Calculated properties

[PBEsol] Ba2N (11-20) in R-3m, #166, 7.9 Å film: E_surf = 0.25 J/m2
[PET-MAD-S 1.6 (machine-learned potential)] TaNbS4 in P2/m, #10, two-dimensional structure, 1 layer (remark: doubtful: it includes the strain energy of another functional's geometry): enthalpy of formation = -1.18 eV atom⁻¹
[PBE] NbW2Mo3 (010) in Cmm2, #35, 6.8 Å film: work function = 4.70 eV
[PBE+D3] CaMgS2 in R-3m, (10-10) surface, 5.6 Å film: electron affinity = 2.55 eV
[PBE] MoSi2-type Hf2Cu in I4/mmm, #139: atomic volume = 18.8 Å³ per atom; vs lab value: volume = 18.64 Å³/atom (diffraction)
[HSE06@PBE] InGaSe2 in P-3m1, #164, two-dimensional structure, 2 layers: electron affinity = 4.34 eV
[PBEsol] NbVN2 in P-6, #174: D(E) averaged from about 0.4 eV below to about 0.4 eV above E_F = 0.176 states/eV per atom
[PBE+D3(BJ)] Hf2ZrS6 in C2/m (remark: doubtful): electron effective mass m* = 0.58 mₑ
[PBEsol] CdHgTe2 (11-20) in P3m1, #156, 6.9 Å film: ionization potential (IP) = 5.30 eV
[PBEsol] B2 YRh in Pm-3m, #221: atomic volume = 19.3 Å³ per atom; vs lab value: volume = 19.77 Å³/atom (diffraction)
[SevenNet-l3i5+D3(BJ) (machine-learned potential)] CdHgBeTe3 in P3m1, #156: atomic volume = 30.5 Å³ per atom
[LDA] Fe7Ru in P-6m2, neutral Fe vacancy (site 3 of 3), 24-atom cell, Ru-rich (remark: doubtful: it includes the strain energy of another functional's geometry): E_f = 4.95 eV
[HSE06@PBE] ilmenite-type LiAsO3 in R-3, #148: theoretical largest E_g near the Fermi energy = 5.794 eV, theoretical HOMO-LUMO energy gap ΔE_HL = 5.794 eV
[PBE+D3(BJ)] Ge2N2O in Imm2: theoretical E_g = 2.55 eV
[PBEsol] FePd in R-3m, (11-20) surface, 4.0 Å film: D(E) averaged from about 0.2 eV below to about 0.2 eV above E_F = 0.992 states/eV per atom, spin polarisation near the Fermi level = -65.48 %
[PBE] Ge5Si9 in R3m, neutral Ge vacancy (site 2 of 5), 42-atom cell, Si-rich (remark: doubtful: it includes the strain energy of another functional's geometry): E_f = 2.49 eV
[PBE0@PBE] InGaAl2N4 in I-4, (100) surface, 11.3 Å film: electron affinity = 3.86 eV
[PBE] CdHgSSe (11-20) in R3m, #160, 6.5 Å film: theoretical E_g = 1.15 eV
[PBE] Te4Se5 in P1, #1: enthalpy of formation = -0.01 eV atom⁻¹
[LDA] Sn2S3Se, Zr_{Sn} center (next to 5 S and 1 Se) in a sheet, 1 in 12: electron affinity = 5.71 eV
[r²SCAN+D3(BJ)-ATM] YNbO4 in P2_1, #4: atomic volume = 11.9 Å³ per atom; vs lab value: YNbO4 (C2/c): volume = 12.36 Å³/atom (diffraction)
[PBE] S in P3_121, #152, Sb_{S} center, 1 in 27: substitution energy = 0.46 eV
[LDA] N-phase NaNbO3: theoretical min. direct gap = 2.696 eV; vs lab value: NaNbO3 (Pbcm): smallest direct gap = 4.45 eV (295 K, spectroscopic ellipsometry)
[PBE+U] Cu2InGaO4 in P-3m1, #164 (remark: doubtful): harmonic mean of the directional hole effective masses = 2.128 mₑ